DFT-r2SCAN gives U3HfN4 [P2/c] a net moment of 0.7 μB per atom. DFT-r2SCAN gives the (21-30) ThSi2 surface [P6/mmm, No. 191] a surface energy of 1.0 J/m². r2SCAN+rVV10 predicts that NaCl·2H2O [P21/c, No. 14] has a net moment of 0.0 μB per atom. DFT-r2SCAN gives LaYO2(O2) [Cm, No. 8] a bulk modulus of 141 GPa. r2SCAN (on a learned potential's structures, which DFT didn't relax again where its forces were small, with any size correction from that potential's own relaxations) predicts that Gd5Y3O12 [I212121, No. 24] (remark: here with no correction for the supercell's size) has a migration barrier for O by vacancies in all three directions of 0.92 eV. G0W0 with spin-orbit coupling predicts that Zn2SeS [P-4m2, No. 115] has a computed band gap of 3.0 eV. DFT-HSE06 predicts that LaTaO4 [Cmc21, No. 36] has a computed least direct gap of 5.02 eV and a computed band gap with spin-orbit coupling of 4.89 eV. the study of a defect (r2SCAN, against HSE06's band edges) predicts that an interstitial S atom in La4Bi2O9 [P1, No. 1] has a defect's formation energy in mid-gap, under the growth that favours it of 0.87 eV and an interstitial's formation energy in mid-gap, from its element of -0.39 eV. DFT-r2SCAN gives Ta5W [C2/m] a mean energy of a set of vacancies of 3.04 eV. DFT-r2SCAN gives Hg15Cd16RuO16Se16 [P1, No. 1] (remark: the magnetic order is undecided) a largest atomic moment of 0.42 μB, a magnetisation of 0.01 T, a size of the spin polarisation at Fermi level of 34 % and a lead of parallel spins over the best other order of 3 meV per magnetic atom. DFT-HSE06 gives Sr3Fe2O5 [Immm, No. 71] a largest atomic moment of 3.40 μB, a magnetisation of 0.00 T and a lead of parallel spins over the best other order of -106 meV per magnetic atom. Measurements on it find an ordered moment of 2.76 μB (for Fe, 1.4 K, neutron powder diffraction). DFT-HSE06 gives Mg2CdO3 [P-3m1, No. 164] a computed band gap of 3.6 eV. rev-vdW-DF2 gives ScIn2Se4 [R-3m, No. 166] an energy of formation of -0.9 eV per atom. DFT-PBEsol predicts that La3Ni4Si4 [Immm, No. 71] has a shear modulus of 40 GPa and a Young's modulus of 106 GPa. r2SCAN+rVV10 gives the (110) surface of NaAlO2 [Pna21] an ionization potential of 4.0 eV. r2SCAN+rVV10 gives the (110) CaZn surface [Pm-3m, No. 221] a work function of 3.2 eV. DFT-r2SCAN gives the (10-12) YSc2N3 surface [P-3m1, No. 164] a semilocal electron affinity of 3.19 eV and a semilocal ionisation energy of 3.53 eV. DFT-r2SCAN predicts that the (101) surface of Cu3Au4In [I4/mmm] has a surface energy of 1.0 J/m². r2SCANh gives La12Ag3MgGe4S28 [P3, No. 143] (remark: the magnetic order is undecided) a net moment of 0.0 μB per atom. G₀W₀@r2SCAN gives Mg5HgO6 [C2/m, No. 12] (atoms: as cut) a computed band gap by G0W0 of 3.93 eV. r2SCAN+rVV10 gives α-Zr(SO4)2 a computed band gap of 4.3 eV. r2SCAN, averaged at 300 K, over all directions predicts that LiHgAsO4 [Pnma, No. 62] has a mean hole mass of 1.69 mₑ. DFT-r2SCAN predicts that Co2Ni7 [P-31m, No. 162] has a root-mean-square Fermi velocity of 4.09 10⁵ m/s, a plasma frequency along a of 6.48 eV, a plasma frequency along b of 6.48 eV and a plasma frequency along c of 6.00 eV. DFT-r2SCAN predicts that Ba3MoO6 [P21/c, No. 14] has a bulk modulus of 103 GPa.